{"formula": "KNbOI4", "sg": "C2", "xc": "G0W0@r²SCAN", "theoretical E_g^QP (G₀W₀) [eV]": 1.87}
{"formula": "monoclinic Al₂CaO₄", "sg": "P2₁/m", "xc": "G0W0@r²SCAN", "theoretical E_g^QP (G₀W₀) [eV]": 8.30}
{"formula": "trigonal Bi₂Cl₃Cs₃I₆", "sg": "P3̄m1", "lab value": "optical gap = 2.07 eV", "xc": "G0W0@r²SCAN", "theoretical E_g^QP (G₀W₀) [eV]": 3.44}
{"formula": "tetragonal GeIn₂Se", "sg": "I4̄2d", "case": "against: InP", "xc": "G0W0@r²SCAN", "theoretical E_g^QP (G₀W₀) [eV]": 0.40}
{"formula": "wolframite InO₄Ta", "sg": "P2/c", "xc": "G0W0@r²SCAN", "theoretical E_g^QP (G₀W₀) [eV]": 5.76}
{"formula": "1T-HfSe₂", "lab value": "band gap = 1.22 eV (CdI2-type layered hexagonal, single crystal, 300 K, optical absorption)", "xc": "G0W0@r²SCAN", "theoretical E_g^QP (G₀W₀) [eV]": 1.32}
{"formula": "trigonal As₂Ge₂Se₅", "sg": "P3̄m1", "xc": "G0W0@r²SCAN", "theoretical E_g^QP (G₀W₀) [eV]": 0.68}
{"formula": "orthorhombic CdP₂", "sg": "Pna2₁", "lab value": "CdP2 (phase not stated): band gap = 2.02 eV", "xc": "G0W0@r²SCAN", "theoretical E_g^QP (G₀W₀) [eV]": 2.15}
{"formula": "cubic pyrochlore Ge₂O₇Y₂", "xc": "G0W0@r²SCAN", "theoretical E_g^QP (G₀W₀) [eV]": 5.83}
{"formula": "KLiBi2S4", "sg": "R-3m", "xc": "G0W0@r²SCAN", "theoretical E_g^QP (G₀W₀) [eV]": 2.34}
{"formula": "zinc-blende MgTe", "lab value": "band gap = 3.4 eV (zincblende, direct, low temperature)", "xc": "G0W0@r²SCAN", "theoretical E_g^QP (G₀W₀) [eV]": 4.18}
{"formula": "tetragonal HfMgN₂", "sg": "I4₁/amd", "xc": "G0W0@r²SCAN", "theoretical E_g^QP (G₀W₀) [eV]": 1.93}